* SiGe (space group P3m1): DFT-PBE calculated density 3.808 g/cm^3, mean NN distance 2.415 Å, unit-cell edge length a 3.959 Å, cell parameter along the c axis 9.705 Å, average distance from the Ge site to its 4 nearest neighbors 2.436 Å
* lanthanum vanadium trioxide (space group Pnma): DFT-PBEsol calculated density 6.727 g/cm^3, mean NN distance 2.065 Å, unit-cell edge length a 5.503 Å, lattice constant b 7.774 Å, cell parameter along the c axis 5.490 Å, average distance from the V site to its 6 nearest neighbors 1.984 Å; vs expt.: a = 5.553, b = 7.845, c = 5.553 Å (orthorhombic perovskite, 300 K, diffraction, on the paper's own axes)
* La5Sn3 (space group P63/mcm): DFT-r2SCAN calculated density 6.290 g/cm^3, mean NN distance 3.305 Å, unit-cell edge length a 9.516 Å, cell parameter along the c axis 7.074 Å, average distance from the Sn site to its 11 nearest neighbors 3.589 Å
* A15 Nb3Au: DFT-PBEsol calculated density 11.41 g/cm^3, mean NN distance 2.663 Å, unit-cell edge length a 5.173 Å, average distance from the Nb site to its 14 nearest neighbors 3.006 Å; vs expt.: a = 5.21 Å (A15)
* ordered Cd0.25Mg0.75O (space group P3m1): DFT-PBE calculated density 3.885 g/cm^3, mean NN distance 2.011 Å, unit-cell edge length a 3.365 Å, cell parameter along the c axis 10.87 Å, average distance from the Mg site to its 4 nearest neighbors 2.013 Å
* ordered Sn0.25Si0.75 (space group P-4m2): DFT-PBEsol calculated density 3.627 g/cm^3, mean NN distance 2.432 Å, unit-cell edge length a 4.024 Å, cell parameter along the c axis 5.738 Å, average distance from the Sn site to its 4 nearest neighbors 2.556 Å
* AgIn2N (space group P4/mmm): DFT-PBEsol calculated density 6.114 g/cm^3, mean NN distance 2.240 Å, unit-cell edge length a 4.775 Å, cell parameter along the c axis 4.186 Å, average distance from the In site to its 2 nearest neighbors 2.388 Å
* NaNbO2 (space group P-6m2): DFT-PBE calculated density 5.265 g/cm^3, mean NN distance 2.186 Å, unit-cell edge length a 2.953 Å, cell parameter along the c axis 24.70 Å
* table salt: DFT-r2SCAN calculated density 2.234 g/cm^3, unit-cell edge length a 5.580 Å, average distance from the Na site to its 6 nearest neighbors 2.790 Å; vs expt.: density 2.163 g/cm³ (halite, at STP), a = 5.64 Å (298 K)
* Al3PSb2 (space group Imm2): DFT-PBEsol calculated density 3.782 g/cm^3, mean NN distance 2.475 Å, unit-cell edge length a 4.194 Å, lattice constant b 12.58 Å, cell parameter along the c axis 5.917 Å, average distance from the Al site to its 4 nearest neighbors 2.572 Å
* Hf2TaTiSi4 (space group Pm): DFT-PBEsol calculated density 9.232 g/cm^3, mean NN distance 2.518 Å, unit-cell edge length a 5.097 Å, lattice constant b 3.709 Å, cell parameter along the c axis 6.642 Å, conventional unit cell angle β 90.04 degrees
* cubic cobalt zirconium hexafluoride: DFT-PBE calculated density 3.263 g/cm^3, mean NN distance 2.027 Å, unit-cell edge length a 8.131 Å, average distance from the Co site to its 6 nearest neighbors 2.041 Å; vs expt.: a = 8.021 Å (ordered ReO3 type, cubic, 298 K)
* strontium zirconium oxide (space group P4mm): DFT-PBEsol calculated density 5.305 g/cm^3, mean NN distance 2.164 Å, unit-cell edge length a 4.117 Å, cell parameter along the c axis 4.188 Å, average distance from the Sr site to its 4 nearest neighbors 2.665 Å; vs expt.: SrZrO3 (Pnma): density 5.48 g/cm³
* nickel monoaluminide (space group P213): DFT-PBE calculated density 5.747 g/cm^3, mean NN distance 2.415 Å, unit-cell edge length a 4.626 Å, average distance from the Ni site to its 7 nearest neighbors 2.479 Å; vs expt.: NiAl (Pm-3m): density 5.86 g/cm³
* tin monotelluride (space group Pnma): rev-vdW-DF2 calculated density 6.371 g/cm^3, mean NN distance 2.976 Å, unit-cell edge length a 12.29 Å, lattice constant b 4.489 Å, cell parameter along the c axis 4.655 Å, average distance from the Te site to its 3 nearest neighbors 3.019 Å; vs expt.: SnTe (rock salt, Fm-3m): density 6.44 g/cm³ (300 K)
* PbZnSSe (space group Amm2): rev-vdW-DF2 calculated density 6.737 g/cm^3, mean NN distance 2.635 Å, unit-cell edge length a 3.665 Å, lattice constant b 3.664 Å, cell parameter along the c axis 14.08 Å, average distance from the Zn site to its 5 nearest neighbors 2.617 Å
* ordered Sn0.5Ge0.5Se (space group Pm): DFT-PBEsol calculated density 5.895 g/cm^3, mean NN distance 2.723 Å, unit-cell edge length a 4.177 Å, lattice constant b 4.036 Å, cell parameter along the c axis 5.836 Å, conventional unit cell angle β 90.48 degrees
* silver(I) chloride (space group P63mc): DFT-PBE calculated density 4.293 g/cm^3, mean NN distance 2.617 Å, unit-cell edge length a 4.300 Å, cell parameter along the c axis 6.924 Å, minimum nearest-neighbour distance for Ag 2.617 Å; vs expt.: AgCl (face centered cubic, Fm-3m): density 5.56 g/cm³
* α-PbO2-type stannic oxide (space group Pbcn), at 7.5 GPa: DFT-PBEsol calculated density 7.241 g/cm^3, mean NN distance 2.016 Å, average distance from the Sn site to its 7 nearest neighbors 2.222 Å; vs expt.: SnO2 (cassiterite, P42/mnm) at ambient pressure: density 7 g/cm³ (synthetic)
* PtCuTe2 (space group P4/mmm): DFT-PBEsol calculated density 10.37 g/cm^3, mean NN distance 2.739 Å, unit-cell edge length a 3.873 Å, cell parameter along the c axis 5.483 Å, average distance from the Pt site to its 6 nearest neighbors 2.740 Å
* FeAu7 (space group Fm-3m): DFT-PBEsol (remark: not the ground state) calculated density 17.98 g/cm^3, mean NN distance 2.861 Å, unit-cell edge length a 8.093 Å, average distance from the Fe site to its 12 nearest neighbors 2.861 Å
* Sc4In3GaN8 (space group Pm): DFT-r2SCAN calculated density 6.267 g/cm^3, mean NN distance 2.231 Å, unit-cell edge length a 5.566 Å, lattice constant b 3.213 Å, cell parameter along the c axis 10.61 Å, conventional unit cell angle β 99.63 degrees
* C15 ZrV2 (space group Fd-3m): DFT-PBEsol calculated density 6.692 g/cm^3, mean NN distance 2.716 Å, unit-cell edge length a 7.264 Å, average distance from the Zr site to its 16 nearest neighbors 3.045 Å; vs expt.: density 6.4 g/cm³, a = 7.419 Å (diffraction)
* ordered Cd0.75Zn0.25O (space group Pmm2): DFT-PBEsol calculated density 6.736 g/cm^3, mean NN distance 2.126 Å, unit-cell edge length a 3.716 Å, lattice constant b 4.699 Å, cell parameter along the c axis 6.587 Å, average distance from the Cd site to its 5 nearest neighbors 2.266 Å